Computed values

DFT (PBEsol) gives Co9InSn2 (P4/mmm) a density of 9.789 g/cm³, a mean distance to the nearest neighbour of 2.600 Å, a lattice constant a of 3.681 Å, a lattice constant c of 11.05 Å and a mean distance from the Co site to its 12 nearest neighbours of 2.603 Å. DFT (PBEsol) gives InPSTe2 (Imm2) a density of 5.660 g/cm³, a mean distance to the nearest neighbour of 2.714 Å, a lattice constant a of 3.894 Å, a lattice constant b of 5.722 Å, a lattice constant c of 22.81 Å and a mean distance from the P site to its 6 nearest neighbours of 2.759 Å. r2SCAN meta-GGA predicts that Ca3SnNb2O9 (P-3m1) has a density of 4.864 g/cm³, a mean distance to the nearest neighbour of 2.130 Å, a lattice constant a of 5.684 Å, a lattice constant c of 6.941 Å and a mean distance from the Sn site to its 6 nearest neighbours of 2.017 Å. r2SCAN+D3(BJ) gives C12H12Br4CuN2 (P-1) a density of 2.518 g/cm³, a mean distance to the nearest neighbour of 1.314 Å, a lattice constant a of 6.754 Å, a lattice constant b of 7.501 Å, a lattice constant c of 8.389 Å and a mean distance from the Br site to its 3 nearest neighbours of 2.569 Å. Experimentally, it has a = 6.244, b = 7.459, c = 9.59 Å (single crystal, 120 K, single-crystal X-ray diffraction, on the paper's own axes). r2SCAN meta-GGA predicts that W4Ru5Ag (C2/m) has a density of 15.19 g/cm³, a mean distance to the nearest neighbour of 2.642 Å, a lattice constant a of 13.99 Å, a lattice constant b of 3.966 Å, a lattice constant c of 5.404 Å and a β of the conventional cell of 100.3 °. r2SCAN meta-GGA gives Cs2Sn2O5 (C2/m) a density of 5.355 g/cm³, a mean distance to the nearest neighbour of 2.204 Å, a lattice constant a of 11.68 Å, a lattice constant b of 4.009 Å, a lattice constant c of 7.830 Å and a β of the conventional cell of 99.48 °. r2SCAN meta-GGA gives PdLi4 (Immm) a density of 2.768 g/cm³, a mean distance to the nearest neighbour of 2.569 Å, a lattice constant a of 2.880 Å, a lattice constant b of 3.858 Å, a lattice constant c of 14.49 Å and a mean distance from the Li site to its 12 nearest neighbours of 2.872 Å. DFT (PBEsol) gives NbTiCo10 (R-3) a density of 9.027 g/cm³, a mean distance to the nearest neighbour of 2.454 Å, a lattice constant a of 4.366 Å, a lattice constant c of 24.41 Å and a mean distance from the Ti site to its 12 nearest neighbours of 2.508 Å. r2SCAN meta-GGA gives InGa5N3As3 (Pmm2) a density of 5.880 g/cm³, a mean distance to the nearest neighbour of 2.120 Å, a lattice constant a of 3.641 Å, a lattice constant b of 11.11 Å, a lattice constant c of 5.098 Å and a mean distance from the N site to its 4 nearest neighbours of 2.099 Å. r2SCAN meta-GGA gives YMn2Sn2 (I4/mmm) (remark: not the ground state) a density of 6.425 g/cm³, a mean distance to the nearest neighbour of 2.839 Å, a lattice constant a of 4.312 Å, a lattice constant c of 12.13 Å and a mean distance from the Mn site to its 4 nearest neighbours of 2.711 Å. DFT (PBEsol) predicts that MnIr5 (Cmmm) has a density of 20.58 g/cm³, a mean distance to the nearest neighbour of 2.664 Å, a lattice constant a of 3.800 Å, a lattice constant b of 11.37 Å, a lattice constant c of 3.797 Å and a mean distance from the Ir site to its 12 nearest neighbours of 2.686 Å. DFT (PBEsol) gives MgHg4Se2Te3 (I-4m2) a density of 7.079 g/cm³, a mean distance to the nearest neighbour of 2.727 Å, a lattice constant a of 4.511 Å, a lattice constant c of 31.52 Å and a mean distance from the Mg site to its 4 nearest neighbours of 2.776 Å.